1. Ni2AuCuSn4 (P-3m1): r²SCAN average volume per atom 19 Å3/atom
2. Pt6Mn5Al (C2/m, No. 12): HSE06 (remark: not the ground state) computed band gap E_g 0.0 eV
3. Mg2CdZnTe4 (Cm, No. 8), -1% uniaxial strain along [001]: evGW0@r2SCAN computed min. direct gap 2.769 eV
4. Ba2OHI (P1): SOGGA11 (remark: doubtful: it includes the strain energy of another functional's geometry) ΔE relative to the C2/m configuration 17.54 meV per atom
5. HfTiNi (Pnma, No. 62): HSE06 (remark: without LO-TO splitting) ω_max(Γ) 283 cm⁻¹
6. ScFeSi (Pnma, No. 62): WC computed band gap E_g 0.0 eV
7. Nb4Co3Ni3Cu2 (Pm, No. 6), +0.8% biaxial strain in the (001) plane: PBEsol average volume per atom 13 Å3/atom
8. SnSiAs2 (I-42d, No. 122): vdW-DF-cx average volume per atom 24 Å3/atom
9. Ta11W (Cmmm, No. 65): EAM (force field) average volume per atom 18 Å3/atom
10. CdS (P3m1): SevenNet-l3i5 (machine-learned potential) average volume per atom 26 Å3/atom [lab value: CdS (F-43m): volume = 24.81 Å³/atom (diffraction)]
11. Cs2SnF6 (Fm-3m, No. 225): TM m_e* 0.65 m₀
12. KH2PO3Te (Cm, No. 8): PBEsol bulk modulus B_0 20 GPa
13. LiAgCrO4 (I-4, No. 82): HSE06 computed min. direct gap 3.272 eV, median optical transition energy 7.616 eV
14. Ga2PAs (P3m1, No. 156): MACE-MPA-0 (machine-learned potential) minimum optical phonon frequency ω_min at the Γ point (imaginary modes negative) 56.53 cm⁻¹
15. Sr2PtNiO6 (R-3, No. 148): PET-OMat-S (machine-learned potential) bulk modulus B_0 125 GPa
16. AlIn3Ga4P6Sb2 (Pm, No. 6): LDA (remark: doubtful: it includes the strain energy of another functional's geometry) ΔH_f -0.2 eV per atom